Simulation summary

1. Rb2UI2Br4 (C2/m, No. 12): r2SCAN+U atomic volume 41.4 A^3/atom
2. C20H15Br2NO (P-1, No. 2): r2SCAN+rVV10 atomic volume 10.9 A^3/atom
3. Rb2CaPbBi2 intermetallic (Ibam, No. 72): r2SCAN+rVV10 atomic volume 41.7 A^3/atom
4. NiPd5As4 (C2/m): DFT-r2SCAN atomic volume 16.1 A^3/atom
5. Y2InSn3 intermetallic (Cmmm, No. 65): DFT-r2SCAN atomic volume 25.9 A^3/atom
6. K2Cr2TiTe6 (potassium chromium titanium telluride) (C2/m, No. 12): r2SCAN+rVV10 atomic volume 31.0 A^3/atom
7. Na2AgNdI6 (sodium silver neodymium iodide) (R3, No. 146): r2SCAN+rVV10 atomic volume 38.4 A^3/atom
8. Mn3SBr7 (P3): r2SCAN+U+rVV10 atomic volume 25.6 A^3/atom
9. La2ScPt3Al4 intermetallic (P-4m2, No. 115): DFT-r2SCAN atomic volume 20.6 A^3/atom
10. Ca2Ag3GaSn4 (P-4m2): DFT-r2SCAN atomic volume 24.2 A^3/atom
11. BaSrAm2O6 (P21/m): DFT-r2SCAN atomic volume 16.2 A^3/atom
12. Np(SeO3)2 (P2_1/c, No. 14): r2SCAN+U atomic volume 14.8 A^3/atom [measured: volume = 14.45 Å³/atom (296 K, diffraction)]
13. CsNa4Au3F12 (cesium sodium gold fluoride) (Im-3, No. 204): DFT-r2SCAN atomic volume 14.9 A^3/atom
14. Pd5GeBi (P4/mmm, No. 123): DFT-r2SCAN atomic volume 16.8 A^3/atom
15. Er2Ni2Al (Immm): DFT-r2SCAN atomic volume 18.0 A^3/atom
16. Pt2Cu3Au2 intermetallic (C2/m, No. 12): DFT-r2SCAN atomic volume 14.4 A^3/atom
17. Tl2Pb3Br8 (thallium lead bromide) (C2/m, No. 12): r2SCAN+rVV10 atomic volume 38.7 A^3/atom
18. BaAu2InS4 (I222): r2SCAN+rVV10 atomic volume 24.1 A^3/atom
19. Sr3PdZn3 intermetallic (C2/m, No. 12): DFT-r2SCAN atomic volume 27.5 A^3/atom
20. Tl2Mn2AsS6 (C2/m, No. 12): DFT-r2SCAN atomic volume 22.3 A^3/atom
21. Rb4AgPu3S8 (rubidium silver plutonium sulfide) (R-3m, No. 166): r2SCAN+rVV10 atomic volume 27.3 A^3/atom
22. NiPd4Ag2 (Cmmm): DFT-r2SCAN atomic volume 15.2 A^3/atom
23. AgZnCo4Se8 (F-43m): DFT-r2SCAN atomic volume 18.8 A^3/atom
24. PdC10N2H10Cl4 (C2/m): r2SCAN+rVV10 atomic volume 11.2 A^3/atom [measured: volume = 11.72 Å³/atom (298 K, diffraction)]
25. C3H4KN3OS3 (P-1, No. 2): r2SCAN+rVV10 atomic volume 13.6 A^3/atom [measured: volume = 14.16 Å³/atom (299 K, diffraction)]
26. RbK2Np3S8 (rubidium potassium neptunium sulfide) (Cm, No. 8): r2SCAN+rVV10 atomic volume 31.4 A^3/atom
27. NaTiSe2 (sodium titanium selenide) (R-3m, No. 166): DFT-r2SCAN atomic volume 21.2 A^3/atom
28. Ca2Ag7Al3 (P2/m): DFT-r2SCAN atomic volume 19.8 A^3/atom
29. HfNi5As (hafnium nickel arsenide) (P4/mmm, No. 123): DFT-r2SCAN atomic volume 12.9 A^3/atom
30. Ni3Sb(PO4)4 (Pm, No. 6): r2SCAN+U atomic volume 11.1 A^3/atom
31. Ca5Mg3 intermetallic (Cmmm, No. 65): DFT-r2SCAN atomic volume 34.1 A^3/atom
32. C15H12O2 (P2_1, No. 4): r2SCAN+rVV10 atomic volume 9.1 A^3/atom